Computed values

[r2SCAN] Zn₄Rb₃As₄Br (110) in No. 123: surface energy σ = 0.39 J m⁻²
[HSE06] NbYN₂ in No. 194: calculated smallest direct gap = 0.76 eV
[the RPA on the rivals' mixture (on r²SCAN's orbitals)] Rh₅Y in No. 191: RPA energy with respect to decomposition products = 134 meV/atom
[r2SCAN] In₃LiSe₄ in No. 221: r2SCAN logarithmically averaged phonon energy ħω_log = 12.1 meV, λL (clean limit, r2SCAN) = 44 nm, ξ0 (clean limit, r2SCAN) = 761 nm, spread of SC gap Δ(k) over the FS, r2SCAN = 22 %, λ⟨ω²⟩ (r2SCAN) = 94 meV²
[r2SCAN] CaPt3O6 in Immm: absolute ratio of negative- to positive-Grüneisen mode contributions to thermal expansion at room temperature, calculated with r²SCAN = 0.00 %, αV/3 at room temperature (r2SCAN, full QHA) = 7.7 ×10⁻⁶ K⁻¹
[r²SCANh] Al₂CTe in No. 33: magnetic moment per atom = 0.00 μ_B/atom
[r2SCAN] FeMoTa₂ (331) in No. 225: surface energy σ = 3.02 J m⁻²
[HSE06] MgGe₃Te₄ in No. 166: calculated smallest direct gap = 0.92 eV
[r²SCAN, Reuss's bound at 300 K] Ga₂IrLi₄ in No. 166: bulk modulus in the Reuss approximation at room temperature from the r2SCAN meta-GGA = 30.8 GPa
[r²SCAN, of the electrons alone, at long wavelengths] Na₃Mg₆ScP₆O₂₄ in No. 167: refr. index = 1.667, Δn = 0.047
[r2SCAN] AgYO₂ in No. 166: magnetic moment per atom = 0.00 μ_B/atom
[vdW-DF3-opt2] Sr₂Li₂N in No. 166: volume per atom = 26.8 Å³ per atom
[B3LYP] alpha-quartz GeO₂ in No. 152: formation enthalpy = -1.71 eV/atom [experiment: formation enthalpy = -131.7 kcal/mol (quartz type)]
[r2SCAN] Zr₆ON₂ in No. 58: volume per atom = 16.1 Å³ per atom
[r2SCAN] Cr₂MoNd₃B₁₂ (011) in No. 12: surface energy σ = 2.39 J m⁻²
[r2SCAN] Cs₂Ga₂TaO₉As in No. 11: formation enthalpy = -2.21 eV/atom
[phonons alone in r²SCAN, at 300 K] CuBa in No. 194, spin-orbit: if heavy: phonon contribution to the electrical resistivity at room temperature = 32.09 μΩ cm, electronic mean free path ℓ at room temperature from r²SCAN, with any spin–orbit coupling correction included = 11.1 nm
[HSE06] AlAuO₂ in No. 131: calculated smallest direct gap = 3.02 eV, calculated band gap including spin-orbit coupling = 1.99 eV
[PBEsol, with HSE06's band energies] InAl2Sb3 in P3m1, carriers: holes: μp along the axis of maximum hole mobility, from full matrix elements = 1200 cm2/V·s, μp in the basal plane of a uniaxial (tetragonal, trigonal or hexagonal) crystal = 1200 cm2/V·s, μp ∥ c (uniaxial crystal) = 200 cm2/V·s, product of the hole mobility and the 3/2 power of the relative DOS effective mass = 140 cm2/V·s, momentum scattering time of holes = 120 fs, magnitude of the thermoelectric power α for hole doping of 10¹⁸ cm⁻³ within that model = 290 μV K⁻¹
[G₀W₀@r²SCAN] KPbO3 in Pm-3m: quasiparticle band narrowing at the Fermi energy (G₀W₀ on top of r²SCAN) = 15 %, G0W0 occupied bandwidth (r2SCAN starting point) = 9.99 eV, G_0W_0(r²SCAN) QP spectral weight Z at the Fermi energy = 0.46
[HSE06] Nb₂Au₃Ag₃Te₈ in No. 160: calculated smallest direct gap = 1.80 eV
[r²SCAN+U] Ti₃O₄ in No. 14: formation enthalpy = -2.96 eV/atom
[r²SCAN+rVV10] KNbO3 in Amm2: formation enthalpy = -2.84 eV/atom [experiment: formation enthalpy = -1336 kJ/mol (orthorhombic perovskite, powder, 298 K, oxide melt solution calorimetry with thermochemical cycle)]
[r2SCAN] Rb4Zn6Ga4SnBi8Sb4 in I-42m: volume per atom = 30.4 Å³ per atom
[r2SCAN] BeZr₄B₇ in No. 35: formation enthalpy = -0.97 eV/atom
[r²SCAN+rVV10] PtGeTe in No. 198: D_calc = 10.64 g/cm^3, formation energy with respect to competing phases = 24 meV/atom, cohesive energy Ec = 4.71 eV/atom
[Boltzmann equation in r²SCAN] Cd₃Sb₂O₈ in No. 88, temperature: 300: lattice thermal conductivity (κxx + κyy + κzz)/3 at room temperature in r2SCAN = 1.76 W/mK, 300 K lattice thermal conductivity (LTC) in the lowest-κ direction from r2SCAN Boltzmann transport calculations = 1.67 W/mK, ratio of maximum to minimum directional lattice thermal conductivity at room temperature from the Boltzmann transport equation with the r2SCAN functional = 1.16, average frequency-normalised phonon broadening at room temperature at the r2SCAN level = 3.9 %, proportion of κL due to wave-like phonon tunnelling at room temperature (Boltzmann equation, r2SCAN) = 33.32 %
[r2SCAN] Tc₇MoZr₃Sc in No. 25: D_calc = 9.26 g/cm^3, formation energy with respect to competing phases = 77 meV/atom, cohesive energy Ec = 6.14 eV/atom, density of states at the Fermi level = 0.56 per eV per atom
[HSE06 with spin-orbit coupling where it matters] ZnGeAsP in Cc, carriers: both: me* = 0.23 m_0
[r²SCAN+rVV10] InNaSb₄ (120) in No. 22 (remark: may be polar): surface energy σ = 0.49 J m⁻²
[HSE06] Y2InN3 in Immm: HSE06 hole complexity factor = 5.2, HSE06 hole effective mass along the lightest direction = 0.48 m_0, maximum effective mass of holes over all directions with the HSE06 hybrid functional = 1.04 m_0, minimum vertical separation between the two highest valence bands near the VBM (HSE06) = 0.04 eV, assured valence-band Fermi surface complexity factor Nv*K* from HSE06 = 2.0, assured m*_DOS,h (HSE06) = 1.07 m_0
[Boltzmann equation in PET-OMat, on a structure that the potential relaxed and DFT didn't] Li2HfTiIr2GeSi in R3m, temperature: 300: mean LTC at room temperature (phonon Boltzmann equation, machine-learned force field) = 8.84 W/mK, phonon thermal conductivity in the direction of highest conductivity at room temperature from Boltzmann transport calculations with an ML potential = 9.51 W/mK, Boltzmann-transport lattice thermal conductivity κl along the poorest-conducting direction at room temperature from a machine-learned force field = 7.50 W/mK, ratio of κL along the most conductive direction to that along the least conductive at room temperature (Boltzmann transport, ML interatomic potential) = 1.27, Tr(κL)/3 of the isotope-pure crystal at room temperature from the phonon Boltzmann equation with an ML interatomic potential = 8.95 W/mK, mean relative phonon linewidth at room temperature (BTE, machine-learning potential) = 0.75 %